Crystal  Symmetry  Case  measured  Functional  Result
YBiO₄  Cmmm, no. 65  -  -  r2SCAN+rVV10  formation energy -2.21 eV per atom
Fe₄CoAs₄H  I4/m, no. 87  -  -  r²SCAN  net magnetic moment 0.00 μB per atom
SrAlSiN₃  Cc, no. 9  -  -  r²SCAN  bulk modulus 172 GPa
K₂Sc₆Te₉  P6₃/mcm, no. 193  -  -  r2SCAN+rVV10  volume 31.1 Å³ per atom
LuBiS₃  P2₁3, no. 198  -  -  r2SCAN+rVV10  volume 25.5 Å³ per atom
Ca₁₆Hf₁₅TeO₄₈  P1, no. 1  -  -  r²SCAN  volume 12.8 Å³ per atom
Sc₂FeRh  Fm3̄m, no. 225  -  -  r²SCAN  formation energy -0.46 eV per atom
Mg₂Fe₃Ni₉P₇(001) slab  P2₁/m, no. 11  -  -  RPBE  adsorption energy of O by RPBE -0.65 eV; adsorption energy of C by RPBE 2.83 eV; adsorption energy of C less that of O by RPBE 3.47 eV
AgIn₂GaTe₃Se₂  P1, no. 1  -  -  r2SCAN+rVV10  shear modulus 16 GPa; Young's modulus 43 GPa
Nb₂CS₂  Cmmm, no. 65  -  Nb2CS2 (P-3m1): volume = 15.82 Å³/atom (diffraction)  r²SCAN  volume 17.9 Å³ per atom
K₄SiSeS₃  P4̄3n, no. 218  -  -  r2SCAN+rVV10  density 2.32 g/cm³; energy above competing phases 4 meV/atom; cohesive energy 3.63 eV/atom
3C-BaCrO₃  -  -  -  r²SCAN  bulk modulus 180 GPa
K₂Sc₆S₉  P3̄1m, no. 162  -  -  r²SCAN  net magnetic moment 0.00 μB per atom
Mg14MnIn  P-6m2  -  -  r²SCAN  formation energy -0.01 eV per atom
AgInS2  Pna21  -  band gap = 1.98 eV (300 K, polarized electroreflectance)  HSE  calculated least direct gap 1.61 eV
Sc₆Hf₂N₇  Fm3̄m, no. 225  -  -  r²SCAN  net magnetic moment 0.00 μB per atom
Mg₂ZnN₂  Ibca, no. 73  -  -  r²SCAN  volume 11.9 Å³ per atom
In4Te3  Pnnm  -  formation enthalpy = -235.5 kJ/mol (powder, 298.15 K, bomb calorimetry of the reaction with Te to InTe)  r2SCAN+rVV10  formation energy -0.38 eV per atom
Cu₂ZnMo₂O₈  P2₁/c, no. 14  -  -  r²SCAN  volume 13.7 Å³ per atom
Ni₁₂Ge₄BTe₇  R3m, no. 160  -  -  r²SCAN  volume 18.7 Å³ per atom
Ac₃FeAl₂O₉  P3̄m1, no. 164  -  -  r2SCAN+U  formation energy -3.40 eV per atom
thallium tetrathiophosphate (Tl₃PS₄)  Pnma, no. 62  -  volume = 26.53 Å³/atom (diffraction)  r2SCAN+rVV10  volume 26.5 Å³ per atom
ZnBeTe2  I-42d  Sb on Te's site  -  r2SCAN, against HSE06's band edges  dopant acceptor level above the valence-band top 0.59 eV; defect's deepest level, from the nearer band edge 0.59 eV
Ni₃GaSb(101̄0) slab  P6̄m2, no. 187  no spin  -  r²SCAN  surface energy 1.68 J/m²